| Crystal | Symmetry | System | experiment | Theory | Volume [Å^3/atom] |
|---|---|---|---|---|---|
| B2O3 | P3121 | no spin | B2O3 (P31): volume = 9.05 Å³/atom (diffraction) | r²SCAN+rVV10 | 13.5 |
| tetragonal Mg5Ni3O8 | I4/mmm, no. 139 | - | - | r²SCAN | 9.2 |
| cubic Nb7Sb8Te6 | Im-3m, no. 229 | - | - | r²SCAN | 23.4 |
| rhombohedral Ba2TeSe | R-3m, no. 166 | - | - | r²SCAN+rVV10 | 39.5 |
| orthorhombic AgCu2Se2 | Pmma, no. 51 | - | - | r²SCAN | 19.1 |
| triclinic Zn3Ge3N4 | P1, no. 1 | - | - | r²SCAN | 12.9 |
| tetragonal CuBO2 | I-42d, no. 122 | - | - | r²SCAN | 8.0 |
| trigonal MgGeBi2 | P-3m1, no. 164 | - | - | r²SCAN+rVV10 | 28.2 |
| monoclinic ErNi2ScO5 | P2/c, no. 13 | - | - | HSE | 11.2 |
| orthorhombic Cs6MgGe8 | Fmm2, no. 42 | - | - | HSE | 38.4 |
| AgScMoO5 | P-4 | - | - | r²SCAN | 19.9 |
| trigonal LiCuFeAlO4 | P3m1, no. 156 | - | - | r²SCAN+U | 9.6 |